First-principles data

[PBEsol] KMgAs (space group P63mc): elastic constant C33 = 37.33 GPa, elastic constant C44 = 2.51 GPa, Hill-averaged Poisson ratio = 0.331
[r2SCAN] wurtzite GaN: elastic constant C33 = 413.6 GPa, elastic constant C44 = 97.29 GPa, Hill-averaged Poisson ratio = 0.259, Vickers hardness (empirical model) = 17.00 GPa, speed of sound (longitudinal, polycrystalline) = 7.550 km/s, transverse wave speed c_T in a polycrystalline solid = 4.304 km/s; vs experiment: C33 = 398 GPa (wurtzite, single crystal, bulk), C44 = 105 GPa (single crystal, 300 K), Poisson's ratio = 0.183 (298 K), Vickers hardness = 15.1 GPa, longitudinal speed of sound = 7.8 km/s (from the single-crystal elastic constants), transverse speed of sound = 4.44 km/s (from the single-crystal elastic constants)
[r2SCAN] CdZn2Te3 (space group P63mc): elastic constant C33 = 92.24 GPa, elastic constant C44 = 16.26 GPa
[PBEsol] hexagonal diamond (C): elastic constant C33 = 1337 GPa, elastic constant C44 = 462.5 GPa
[GFN1-xTB (tight binding)] h-BN (space group P6₃/mmc), P = 3 GPa: elastic constant C33 = 44.67 GPa, elastic constant C44 = 3.46 GPa, Hill-averaged Poisson ratio = 0.258; vs experiment: BN (hexagonal (h-BN), P63/mmc) at ambient pressure: Poisson's ratio = 0.2; BN (hexagonal layered, P63/mmc) at ambient pressure: C33 = 27 GPa (inelastic x-ray scattering); BN (hexagonal, P63/mmc) at ambient pressure: C44 = 2.52 GPa (pyrolytic)
[PBE] TaC (tantalum carbide) (space group P6̄2m): elastic constant C33 = 531.2 GPa, elastic constant C44 = 127.7 GPa
[LDA] Pb3SeTe2 (space group P-3m1): elastic constant C33 = 73.64 GPa, elastic constant C44 = 50.41 GPa, Hill-averaged Poisson ratio = 0.260, speed of sound (longitudinal, polycrystalline) = 3.314 km/s, transverse wave speed c_T in a polycrystalline solid = 1.888 km/s, Debye temperature from elastic wave velocities = 198.3 K
[GFN1-xTB (tight binding)] Cu₂HgBr₄ (copper mercury bromide) (space group I4̄2m): elastic constant C33 = 24.40 GPa, elastic constant C44 = 9.66 GPa, Hill-averaged Poisson ratio = 0.289, speed of sound (longitudinal, polycrystalline) = 2.153 km/s, transverse wave speed c_T in a polycrystalline solid = 1.172 km/s, Debye temperature from elastic wave velocities = 127.7 K
[r2SCAN] Cu2InGaO4 (space group P-3m1): elastic constant C33 = 427.5 GPa, elastic constant C44 = 24.37 GPa, Hill-averaged Poisson ratio = 0.361, speed of sound (longitudinal, polycrystalline) = 5.812 km/s, transverse wave speed c_T in a polycrystalline solid = 2.711 km/s, Debye temperature from elastic wave velocities = 394.1 K
[BLYP] Cu2ScN2I (space group I-4m2): elastic constant C33 = 141.3 GPa, elastic constant C44 = 19.73 GPa
[PBEsol] InScN₂ (indium scandium nitride) (space group P3m1), at the lattice parameters of InGaN₂: elastic constant C33 = 260.5 GPa, elastic constant C44 = 25.88 GPa
[PBEsol] trigonal Se: elastic constant C33 = 104.9 GPa, elastic constant C44 = 39.63 GPa, Hill-averaged Poisson ratio = 0.225, Debye temperature from elastic wave velocities = 219.7 K; vs experiment: C33 = 74.1 GPa, C44 = 14.9 GPa (hexagonal, single crystal, 300 K), Poisson's ratio = 0.27, Debye temperature = 150 K (hexagonal)
[PBEsol] Na₂Li₂SSe (space group R3m): elastic constant C33 = 46.26 GPa, elastic constant C44 = 17.12 GPa
[PBE+D4+SOC] beta-InSe: elastic constant C33 = 39.06 GPa, elastic constant C44 = 8.97 GPa, Hill-averaged Poisson ratio = 0.278
[PBEsol] ScIn₂GaO₆ (scandium indium gallium oxide) (space group R3): elastic constant C33 = 239.8 GPa, elastic constant C44 = 67.76 GPa, Hill-averaged Poisson ratio = 0.328, speed of sound (longitudinal, polycrystalline) = 6.620 km/s, transverse wave speed c_T in a polycrystalline solid = 3.350 km/s, Debye temperature from elastic wave velocities = 492.5 K
[PBE] B4 MgS: elastic constant C33 = 80.97 GPa, elastic constant C44 = 18.79 GPa, Hill-averaged Poisson ratio = 0.343, speed of sound (longitudinal, polycrystalline) = 6.348 km/s, transverse wave speed c_T in a polycrystalline solid = 3.103 km/s, Debye temperature from elastic wave velocities = 364.7 K